## RbKNaReO4 in I-4
LDA results
volume: 16.7 Å³ per atom

## ordered CdAl<sub>0.25</sub>Ga<sub>0.75</sub>AsS in #160
PBEsol results
volume: 23.6 Å³ per atom

## L12 SnNi<sub>3</sub> in #221
OFR2 results
volume: 12.4 Å³ per atom
experimental value: volume 13.03 Å³/atom (diffraction)

## V<sub>2</sub>W in #12
r²SCAN results
volume: 14.2 Å³ per atom

## ordered Ba<sub>1.5</sub>Sr<sub>0.5</sub>MgSi<sub>2</sub>O<sub>7</sub> in #8
SevenNet-0 (machine-learned potential) results
volume: 15.4 Å³ per atom

## Ga<sub>2</sub>S<sub>2</sub>Te in #166
r²SCAN+D4 results
volume: 21.5 Å³ per atom

## BaPbHfZrO6 in Cm
SevenNet-l3i5 (machine-learned potential) results
volume: 15.1 Å³ per atom

## FeRu<sub>4</sub>Co<sub>4</sub>Ni in #83
MACE-MPA-0 (machine-learned potential) results
volume: 12.3 Å³ per atom